{"formula": "ahrensite (iron orthosilicate)", "xc": "r2SCAN+U", "shear modulus G [GPa]": 66, "Young's modulus (Y) [GPa]": 178, "experimental value": "shear modulus 73.6 GPa (ultrasonic interferometry); Fe2SiO4 (Pnma): Young's modulus 141 GPa (296 K, from the bulk modulus and Poisson's ratio measured by Chung)"}
{"formula": "In3Sc8Ca3S16", "sg": "R-3m", "xc": "r²SCAN", "shear modulus G [GPa]": 31, "Young's modulus (Y) [GPa]": 78}
{"formula": "Ti3Sc3BTe2", "sg": "P-62m", "xc": "r²SCAN", "shear modulus G [GPa]": 68, "Young's modulus (Y) [GPa]": 164}
{"formula": "indium monotelluride", "sg": "P63/mmc", "xc": "r²SCAN", "shear modulus G [GPa]": 10, "Young's modulus (Y) [GPa]": 24}
{"formula": "Nd7B8C8Te2SeS2", "sg": "P1", "xc": "r2SCAN+rVV10", "shear modulus G [GPa]": 74, "Young's modulus (Y) [GPa]": 180}
{"formula": "Ag2S", "sg": "Fd-3m", "xc": "r²SCAN", "shear modulus G [GPa]": 11, "Young's modulus (Y) [GPa]": 32}
{"formula": "PdHf2N", "sg": "P4/nmm", "xc": "r²SCAN", "shear modulus G [GPa]": 93, "Young's modulus (Y) [GPa]": 241}
{"formula": "Al2La3B3O12", "sg": "Ia-3d", "xc": "r²SCAN", "shear modulus G [GPa]": 108, "Young's modulus (Y) [GPa]": 276}
{"formula": "InScS2", "sg": "P63/mmc", "xc": "r²SCAN", "shear modulus G [GPa]": 30, "Young's modulus (Y) [GPa]": 77}
{"formula": "NaBiSiO5", "sg": "Pnma", "xc": "r²SCAN", "shear modulus G [GPa]": 57, "Young's modulus (Y) [GPa]": 145}
{"formula": "TaSc2C3", "sg": "P-3m1", "xc": "r²SCAN", "shear modulus G [GPa]": 137, "Young's modulus (Y) [GPa]": 337}
{"formula": "spinel CdCr2Se4", "sg": "Fd-3m", "xc": "r²SCAN", "shear modulus G [GPa]": 28, "Young's modulus (Y) [GPa]": 75}
{"formula": "beta-lanthanum", "xc": "r²SCAN", "shear modulus G [GPa]": 11, "Young's modulus (Y) [GPa]": 28, "experimental value": "La (dhcp, P63/mmc): Young's modulus 38 GPa; La (α, hexagonal, P63/mmc): shear modulus 15 GPa"}
{"formula": "Fe3Co9Al4", "sg": "Pm-3m", "xc": "r²SCAN", "shear modulus G [GPa]": 117, "Young's modulus (Y) [GPa]": 294}
{"formula": "gallium vanadate", "sg": "P3121", "xc": "r²SCAN", "shear modulus G [GPa]": 15, "Young's modulus (Y) [GPa]": 34}
{"formula": "Ba2MnO3", "sg": "Pnma", "xc": "r²SCAN", "shear modulus G [GPa]": 34, "Young's modulus (Y) [GPa]": 90}
{"formula": "In2CsTe4", "sg": "P-1", "xc": "r2SCAN+rVV10", "shear modulus G [GPa]": 7, "Young's modulus (Y) [GPa]": 18}
{"formula": "W4V2O17", "sg": "P2/m", "xc": "r²SCAN", "shear modulus G [GPa]": 39, "Young's modulus (Y) [GPa]": 96}
{"formula": "Mo2ZnO4", "sg": "C2/c", "xc": "r2SCAN+U", "shear modulus G [GPa]": 57, "Young's modulus (Y) [GPa]": 155}
{"formula": "AgRa6S5", "sg": "P-3m1", "xc": "r2SCAN+rVV10", "shear modulus G [GPa]": 18, "Young's modulus (Y) [GPa]": 47}
{"formula": "ZnCuNi6N2", "sg": "Pm-3m", "xc": "PBEsol", "shear modulus G [GPa]": 67, "Young's modulus (Y) [GPa]": 183}
{"formula": "BiAs3O6", "sg": "P212121", "xc": "r²SCAN", "shear modulus G [GPa]": 16, "Young's modulus (Y) [GPa]": 39}
{"formula": "Ti3Sc3C5", "sg": "Cm", "xc": "PBEsol", "shear modulus G [GPa]": 124, "Young's modulus (Y) [GPa]": 295}
{"formula": "Zr3Mn2Ge3", "sg": "Cmcm", "xc": "r²SCAN", "shear modulus G [GPa]": 78, "Young's modulus (Y) [GPa]": 192}
{"formula": "In2Al3As5", "sg": "Pmn21", "xc": "r2SCAN+rVV10", "shear modulus G [GPa]": 37, "Young's modulus (Y) [GPa]": 95}
{"formula": "Li4Cu(C6H4O3N)4(OH)·3H2O", "sg": "P1", "xc": "r2SCAN+D4", "shear modulus G [GPa]": 8, "Young's modulus (Y) [GPa]": 22}
{"formula": "ZnCu2Sc3N", "sg": "Fd-3m", "xc": "r²SCAN", "shear modulus G [GPa]": 64, "Young's modulus (Y) [GPa]": 162}
{"formula": "TcWAu8Sb6F48", "sg": "P-1", "xc": "r2SCAN+rVV10", "shear modulus G [GPa]": 6, "Young's modulus (Y) [GPa]": 16}
{"formula": "USbSe", "sg": "P4/nmm", "xc": "r²SCAN", "shear modulus G [GPa]": 43, "Young's modulus (Y) [GPa]": 108}
{"formula": "Al2In2Sc6Y2Ba2O3", "sg": "I4/mmm", "xc": "r²SCAN", "shear modulus G [GPa]": 35, "Young's modulus (Y) [GPa]": 85}
{"formula": "AlAg2LaS4", "sg": "I222", "xc": "r2SCAN+rVV10", "shear modulus G [GPa]": 20, "Young's modulus (Y) [GPa]": 55}
{"formula": "K3NaSn2O6", "sg": "C2/m", "xc": "r²SCAN", "shear modulus G [GPa]": 52, "Young's modulus (Y) [GPa]": 131}